First-principles data

* CoAuCuIn [F-43m], (110) surface, 6.4 Å film: AM05 (remark: doubtful) surface energy γ 1.50 J m-2
* Li2TaNbO6 [R3]: DFT-HSE06 (remark: doubtful: it includes the strain energy of another functional's geometry) E_mix (ref. LiNbO₃ and LiTaO₃, both R3c) 2.455 meV/atom
* Ta₂W₂Mo [I4mm]: EAM (force field) incompressibility 244 GPa
* tetradymite-type Sb2SeTe2 [R-3m]: SCAN computed VBM–CBM gap 0.00 eV [observed: band gap = 0.34 eV (296 K, optical transmission)]